| Formula | Symmetry | Case | Functional | Remark | Result | observed |
|---|---|---|---|---|---|---|
| O₈Ta₃Ti | P4/mmm | - | MACE-MPA-0 (machine-learned potential) | - | formation energy -2.69 eV/atom | - |
| gallium(III) nitride (GaN) | - | two-dimensional structure | r2SCAN+D4 | without LO-TO splitting | highest zone-center phonon frequency 739 cm-1 | - |
| Br₁₆Nb₃Ta₃ | Cm | (001) in-plane biaxial strain of +1% | rev-vdW-DF2 | - | energy relative to the unstrained cell 1.977 meV/atom; mean in-plane stress, positive in tension 1.213 GPa | - |
| CeB6 | Pm-3m | - | DFT-PBEsol | - | net magnetic moment 0.08 μB/atom | - |
| Co₃Ru | C2/m | - | DFT-PBE | - | net magnetic moment 1.04 μB/atom | - |
| Au₃K₂ | Immm | - | DFT-r2SCAN | - | volume 27.1 Å³/atom | volume 27.04 Å³/atom (diffraction) |
| BiFSn | P3m1 | - | optB88-vdW | - | calculated band gap 0.00 eV | - |
| Se₈Ta₃V | - | two-dimensional structure | DFT-PBEsol | - | density of states within about 0.2 eV of the Fermi level 0.398 states/eV per atom; spin polarisation near the Fermi level -13.91 % | - |
| MoN₂Nb | P3̄m1 | uniaxial strain ∥ [0001]: -2% | DFT-PBE | - | volume 10.3 Å³/atom | - |
| Ca₃Ge₈La | P4̄m2 | - | DFT-PBE | - | formation energy -0.47 eV/atom | - |
| AlN₄Sc₂Y | P2/m | - | PET-OMAD-S (machine-learned potential) | - | formation energy -1.69 eV/atom | - |
| C₂HfTi | R3̄m | (0001) in-plane biaxial strain of -1.5% | PET-OMat-S (machine-learned potential) | - | energy relative to the unstrained cell 7.905 meV/atom; mean in-plane stress, positive in tension -7.624 GPa | - |
| HfO₆PbSnTi | F4̄3m | pressure: 6 GPa | HSE03 | - | calculated band gap 2.84 eV | - |
| NaCl-type yttrium monoarsenide | - | uniaxial ε_[001] = -2.25%, ε_⊥ = 0 | DFT-PBE | without LO-TO splitting | highest zone-center phonon frequency 206 cm-1 | - |
| Co2Pt2PdNi | C2/m | -0.5% biaxial strain in the (001) plane | MACE-MPA-0 (machine-learned potential) | - | energy relative to the unstrained cell 0.726 meV/atom; mean in-plane stress, positive in tension -1.755 GPa | - |
| FePRu | Amm2 | - | MACE-MPA-0 (machine-learned potential) | - | shear modulus (Hill average) 64.36 GPa; Young's modulus (Hill average) 176.2 GPa | - |